zinc-blende ZnO, pressure: 3 GPa / DFT (PBEsol) / volume per atom 12 Å^3/atom; vs observed: ZnO (P63mc) at ambient pressure: volume = 11.80 Å³/atom (diffraction)
LiCu<sub>2</sub>Al (Fm-3m) / DFT (r2SCAN) / volume per atom 12 Å^3/atom
antifluorite Li2Te (Fm-3m) / DFT (PBE) / volume per atom 23 Å^3/atom; vs observed: volume = 22.93 Å³/atom (diffraction)
Ti<sub>2</sub>InC MAX phase / DFT (r2SCAN) / volume per atom 15 Å^3/atom
zinc-blende CdTe (F-43m), at 2 GPa / DFT (PBE) / volume per atom 35 Å^3/atom; vs observed: CdTe (F-43m) at ambient pressure: volume = 34.01 Å³/atom (diffraction)
Mg<sub>2</sub>Pb (Fm-3m) / DFT (LDA) / volume per atom 25 Å^3/atom; vs observed: volume = 26.62 Å³/atom (diffraction)
zinc-blende InP (F-43m) / DFT (LDA) / volume per atom 25 Å^3/atom; vs observed: volume = 25.27 Å³/atom (diffraction)
ZrHfC<sub>2</sub> (P4/mmm) / DFT (PBEsol) / volume per atom 12 Å^3/atom
cubic Li<sub>3</sub>Bi / PET-MAD-S 1.6+D3(BJ) (machine-learned potential) / volume per atom 18 Å^3/atom
Ta<sub>2</sub>Be (I4/mcm) / DFT (PBE) / volume per atom 15 Å^3/atom
half-Heusler LiZnAs (F-43m), at 4 GPa / PBEsol+U / volume per atom 16 Å^3/atom
RbBiS<sub>2</sub> (R-3m) / DFT (PBEsol) / volume per atom 28 Å^3/atom